Computed values

DFT (LDA) run on 3R-MoS2, atomically thin sheet, 3L (remark: doubtful) finished: ionization potential = 5.16 eV; vs expt.: MoS2 (2H monolayer, P63/mmc): ionisation energy 6.02 eV (monolayer, UPS)
DFT-PBEsol run on (11-20) InAu2Bi surface (P-6m2, hexagonal), film 4.4 angstroms in thickness finished: work function φ = 4.19 eV
DFT-r2SCAN run on thiospinel CuCo2S4 finished: cell length a = 9.424 angstrom, crystallographic density Dx = 4.914 g/cm³, mean nearest-neighbour distance = 2.241 angstrom, average distance between Cu and its 4 nearest neighbours = 2.239 angstrom; vs expt.: a = 9.461 Å (spinel), density 4.83 g/cm³ (carrollite)
DFT (LDA) run on Hf2ZrSnO8 (I-42m, tetragonal) finished: effective mass of electrons = 0.90 m0
PBE+D3(BJ) run on ordered AlAs0.5P0.5 (P-4m2, tetragonal) finished: average volume per atom = 21.5 A^3/atom
DFT-r2SCAN run on CaMgF4 (I4_1md, tetragonal), gold at the calcium position, substituted fraction x = 1/4 finished: cell length a = 6.874 angstrom, cell length c = 6.713 angstrom, average distance from the dopant site to its 6 nearest neighbors = 2.271 angstrom, relative change in volume per atom = -0.312 %
DFT-PBE run on (001) B1 SrO surface, film 7.7 angstroms in thickness (remark: doubtful: it includes the strain energy of another functional's geometry) finished: γ_surf = 0.48 J/m2
PBE+D3(BJ) run on InGa5Te6 (Cm, monoclinic), atomically thin sheet, 1L nanosheet finished: energy of cleavage = 0.31 J/m2
HSE06@PBE run on (110) rutile GeO2 surface (P4_2/mnm, tetragonal), film 9.5 angstroms in thickness finished: ionization potential = 9.05 eV
DFT-r2SCAN run on MgTiAgTl (F-43m, cubic) finished: formation enthalpy = 0.06 eV atom⁻¹
DFT-PBEsol run on chalcopyrite MgSnAs2 (I-42d), neutral As vacancy, 32-atom cell, from the pure elements (remark: doubtful) finished: defect formation energy = 1.67 eV
DFT-r2SCAN run on Ru2Co3Si5 (P4/mmm, tetragonal) (remark: doubtful: it includes the strain energy of another functional's geometry) finished: formation enthalpy = -0.41 eV atom⁻¹
DFT-PBE run on PtCdSb3 (I4mm, tetragonal) finished: average DOS within approximately ±0.2 eV of the Fermi level = 0.501 states/eV per atom
AM05 run on Cu2O (Pn-3m, cubic), zinc at the copper position, substituted fraction x = 1/16 finished: calculated widest gap in the density of states around EF = 0.352 eV, calculated ε(lowest unoccupied) − ε(highest occupied) = 0.000 eV; vs expt.: undoped Cu2O (cuprite, Pn-3m): band gap 2.17 eV (single crystal, 1.2 K, optical absorption)
DFT-PBE run on Y2Al3In3N8 (Cmm2) finished: average volume per atom = 14.3 A^3/atom
MACE-MPA-0 (machine-learned potential) run on thenardite (Na2SO4) finished: average volume per atom = 13.3 A^3/atom; vs expt.: volume 12.67 Å³/atom (diffraction)